{"formula": "monoclinic CoRhPtAl₄", "sg": "C2/m", "xc": "TM", "remark": "doubtful: it includes the strain energy of another functional's geometry", "formation energy per atom [eV per atom]": -0.72}
{"formula": "chalcopyrite AgInSe2", "sg": "I-42d", "case": "(110) surface, 6.4 Å film", "xc": "PET-OMat-S+D3(BJ) (machine-learned potential)", "surface formation energy [J m⁻²]": 0.46}
{"formula": "Hf4TiC5", "sg": "I4/m", "case": "Ta substituting for Ti, 1 in 4", "xc": "optB88-vdW", "electronic DOS in a window of about ±0.4 eV centered on the Fermi energy [states/eV per atom]": 0.144}
{"formula": "monoclinic Pb₂Ti₄O₉F₂", "sg": "C2/m", "case": "point defect Pbᵢ (q = 0), 34-atom cell", "measured": "undoped Pb2Ti4O9F2 (C2/m): band gap = 3.0 eV (powder, UV-visible diffuse reflectance)", "xc": "DD-r²SCANH", "calculated widest gap in the density of states around EF [eV]": 2.764, "calculated E_gap (HOMO-LUMO) [eV]": 0.588}
{"formula": "tetragonal Ba₂InO₄", "sg": "I4/mmm", "xc": "r2SCAN", "formation energy per atom [eV per atom]": -2.31}
{"formula": "tetragonal GeP", "sg": "I4mm", "xc": "r²SCAN+D3(BJ)", "electronic DOS in a window of about ±0.2 eV centered on the Fermi energy [states/eV per atom]": 0.189, "mean Fermi speed [10⁵ m/s]": 15.74}
{"formula": "tetragonal BaSrTe₂", "sg": "P4/mmm", "case": "point defect v_Ba (q = 0), 32-atom cell, from the pure elements", "xc": "PBEsol", "E_f [eV]": 6.10}
{"formula": "monoclinic Ti₂CoAl", "sg": "Cm", "case": "point defect Ta_Ti (3-fold site), 1 in 18", "xc": "SevenNet-0 (machine-learned potential)", "ΔE_sub [eV]": 0.35}
{"formula": "Ga3Al2As2Sb3", "sg": "I-4m2", "case": "(100) surface, 4.2 Å film", "xc": "PBEsol", "remark": "doubtful: the cells may differ in a second way, such as a distortion that only some of them made, so their differences needn't come from the stated change", "calculated direct band gap [eV]": 0.853}
{"formula": "monoclinic In₂Al₅GaTe₂Se₂S₄", "sg": "Cm", "xc": "LDA", "remark": "doubtful: it includes the strain energy of another functional's geometry", "formation energy per atom [eV per atom]": -0.63}
{"formula": "hexagonal KLiS", "sg": "P6₃/mmc", "case": "(11-20) surface, 4.2 Å film", "xc": "r²SCAN+D3(BJ)-ATM", "electron affinity χ [eV]": 1.17}
{"formula": "monoclinic Al₃GaGe₄Se₄", "sg": "Pm", "xc": "TASK", "calculated energy gap [eV]": 1.51}
{"formula": "rhombohedral ZrTiPt₂Si₂", "sg": "R3m", "case": "point defect v_Pt (q = 0) (next to 4 Si, 1 Ti and 3 Zr), 24-atom cell", "xc": "PBEsol", "calculated widest gap in the density of states around EF [eV]": 0.681, "calculated E_gap (HOMO-LUMO) [eV]": 0.681}
{"formula": "monoclinic ScInCrF₆", "sg": "C2", "case": "(100) surface, 8.7 Å film", "xc": "PBEsol+U", "ionization energy [eV]": 5.93}
{"formula": "orthorhombic Pd₇WAl₁₆", "sg": "Fmmm", "case": "close pair", "xc": "AM05", "remark": "doubtful: it includes the strain energy of another functional's geometry", "defect pairing energy (negative when pairing is favourable) [eV]": -0.576}
{"formula": "rhombohedral AgBS₂", "sg": "R3c", "case": "point defect K_Ag, 1 in 6", "xc": "mBEEF", "remark": "doubtful: it includes the strain energy of another functional's geometry", "ΔE_sub [eV]": -2.39}